Formula	Space group	System	experimental value	Method	Result
V5Ir3	No. 115	-	-	r2SCAN meta-GGA	theoretical density 12.69 g/cm^3; energy relative to the most stable decomposition products 36 meV/atom; E_coh 6.14 eV atom⁻¹; N(E_F) 1.01 per eV per atom
EuTcH8	No. 126	-	-	r2SCAN meta-GGA	theoretical band gap 0.00 eV
NaCaCu2P2	No. 194	-	-	r2SCAN meta-GGA	net magnetic moment μ 0.00 μB/atom
Sc2Sb	I4/mmm	-	-	r²SCAN+rVV10	largest atomic magnetic moment 0.55 Bohr magnetons; saturation magnetization 0.22 T; Fermi-level spin polarization magnitude 7 %; energetic preference for ferromagnetism over the lowest-lying alternative ordering 6 meV per magnetic atom
PdSeS	P212121	-	PdSeS (alloy, Pbca): band gap = 0.65 eV	HSE06+D3	theoretical minimum direct band gap 1.50 eV; theoretical density 6.13 g/cm^3; energy relative to the most stable decomposition products 11 meV/atom
K4CuF6	No. 139	-	-	HSE06 hybrid DFT	V/N 17.6 Å³/atom
LiRhSiO4	No. 91	-	-	DFT (PBEsol)	formation energy -2.00 eV atom⁻¹
Rb2NaCrF5	No. 123	-	-	HSE06 hybrid DFT	net magnetic moment μ 0.00 μB/atom
TiZn2	R3m	-	-	r²SCAN+D4	net magnetic moment μ 0.00 μB/atom
wurtzite beryllium oxide	-	-	-	r²SCAN, an upper bound	energy gain from the polar distortion 132.4 meV/atom; polarisation switching energy barrier E_b 155.6 meV/atom
rhodium vanadate	No. 59	-	-	HSE06 hybrid DFT	theoretical minimum direct band gap 1.12 eV
GdLuS3	Cmcm	-	-	r²SCAN+rVV10	formation energy -2.37 eV atom⁻¹
Th2IrS	No. 166	-	-	r2SCAN meta-GGA	formation energy -1.54 eV atom⁻¹
1T-VSe2	P-3m1	-	-	r²SCAN+rVV10	V/N 20.5 Å³/atom
ordered HgSe0.75S0.25	No. 6	-	-	optB86b-vdW	net magnetic moment μ 0.00 μB/atom
calcite-type indium borate	-	-	-	r2SCAN meta-GGA	net magnetic moment μ 0.00 μB/atom
Li3PO2F4	No. 40	-	-	HSE06 hybrid DFT	theoretical minimum direct band gap 8.23 eV; theoretical density 2.16 g/cm^3; energy relative to the most stable decomposition products 55 meV/atom
MgMn5O8	No. 119	-	-	r²SCAN+U	largest atomic magnetic moment 4.01 Bohr magnetons; saturation magnetization 0.37 T; energetic preference for ferromagnetism over the lowest-lying alternative ordering -43 meV per magnetic atom
EuNiGa4	Cmcm	-	-	r2SCAN meta-GGA	theoretical density 7.74 g/cm^3; energy relative to the most stable decomposition products 18 meV/atom; E_coh 3.54 eV atom⁻¹; N(E_F) 0.36 per eV per atom
Li2BeS2	No. 72	-	-	HSE06 hybrid DFT	theoretical band gap 5.03 eV
CsNbI6	C2/c	gap: HSE06, wavelength: 589, thickness: 500	-	r²SCAN+rVV10	theoretical Kane energy at the minimum direct band gap 0.11 eV
CsV2Se4	No. 2	-	-	DFT (PBE)	largest atomic magnetic moment 1.44 Bohr magnetons; saturation magnetization 0.18 T; energetic preference for ferromagnetism over the lowest-lying alternative ordering 0.0 meV per magnetic atom
Cs2CuTaS4	Fddd	-	-	HSE06 hybrid DFT	net magnetic moment μ 0.00 μB/atom
LiBe5H11	No. 20	-	-	a learned potential, harmonic, on a structure that the potential relaxed and DFT didn't	minimum optical mode frequency at Γ from a machine-learning force field (MLFF, imaginary modes negative) -53 cm^-1; ω_max(Γ) (MLIP, no LO-TO splitting) 2146 cm^-1; lowest phonon frequency at cell-doubling wavevectors from a machine-learning potential (negative if imaginary) -68 cm^-1; frequency of the most unstable phonon mode with a machine-learned interatomic potential (negative, or 0 if all modes are stable) -68 cm^-1; highest phonon wavenumber calculated with a machine-learning force field 2221 cm^-1